TiBr4 (Pa-3): theory against experiment

Lattice constant a
- calculated, optB88-vdW: 11.12 Å
- calculated, GGA-PBEsol: 11.39 Å
- calculated, HSE: 12.32 Å
- calculated, optB86b-vdW: 11.11 Å
- calculated, DFT-LDA: 10.71 Å
- calculated, PBE+D3: 11.13 Å
- calculated, PBE0: 12.4 Å
- calculated, r²SCAN: 11.48 Å
- calculated, r2SCANh: 11.49 Å
- calculated, HSE06+D3: 11.01 Å
- calculated, GGA-PBE: 12.49 Å
- calculated, BEEF-vdW: 11.86 Å
- calculated, HSEsol: 11.5 Å
- calculated, rev-vdW-DF2: 11.14 Å
- experiment: 11.27 Å (D1_1 (SnI4 type), diffraction)

Volume
- calculated, MS2: 40.17 Å³/atom
- calculated, revPBE+D3: 33.36 Å³/atom
- calculated, vdW-DF2: 37.58 Å³/atom
- calculated, GGA-PBEsol: 36.9 Å³/atom
- calculated, r2SCAN+rVV10: 34 Å³/atom
- calculated, DFT-LDA: 30.73 Å³/atom
- calculated, optB88-vdW: 34.34 Å³/atom
- calculated, r2SCAN+D4: 35.42 Å³/atom
- calculated, GGA-PBE: 48.69 Å³/atom
- calculated, r2SCAN+D3: 34.77 Å³/atom
- calculated, PET-MAD (a learned potential that was trained on r2SCAN), at its own relaxed structure and not DFT's: 37.45 Å³/atom
- calculated, vdW-DF-cx: 35.61 Å³/atom
- calculated, r2SCAN-L: 36.71 Å³/atom
- calculated, HSE: 46.74 Å³/atom
- experiment: 35.67 Å³/atom (diffraction)

Formation energy
- calculated, optB88-vdW: -1.222 eV/atom
- calculated, optB86b-vdW: -1.182 eV/atom
- calculated, HSEsol: -1.316 eV/atom
- calculated, vdW-DF3-opt2: -1.175 eV/atom
- calculated, PBE0: -1.369 eV/atom
- calculated, GGA-PBE: -1.241 eV/atom
- calculated, HSE: -1.362 eV/atom
- calculated, r²SCAN: -1.377 eV/atom
- calculated, rev-vdW-DF2: -1.188 eV/atom
- calculated, GGA-PBEsol: -1.157 eV/atom
- calculated, r2SCAN0: -1.447 eV/atom
- calculated, DFT-LDA: -1.117 eV/atom
- calculated, r2SCAN+rVV10: -1.333 eV/atom
- calculated, r2SCAN-L: -1.322 eV/atom
- experiment: -617.98 kJ/mol, or -1.281 eV/atom (formation enthalpy, 298 K)
- experiment: -616.7 kJ/mol, or -1.278 eV/atom (formation enthalpy, 298 K)